Computed values

Compound & Symmetry & Case & observed & Method & Result \\
\hline
tetragonal CdP2 & I4_122, tetragonal & in the unit cell of CdAs2 & unstrained CdP2 (P43212): band gap 2.02 eV (single crystal, 293 K) & DFT-PBEsol & calculated smallest direct gap 1.044 eV \\
WMoS3Se & P3m1 & -0.8% biaxial strain in the (0001) plane & - & PBEsol0 & calculated band gap 1.92 eV \\
tetragonal Fe2CoPd & P4/mmm, tetragonal & - & - & DFT-PBE & net magnetic moment 1.88 μB/atom \\
stranskiite (CuZn2As2O8) & - & - & - & DFT-PBEsol & largest spin moment on one atom 0.596 μB \\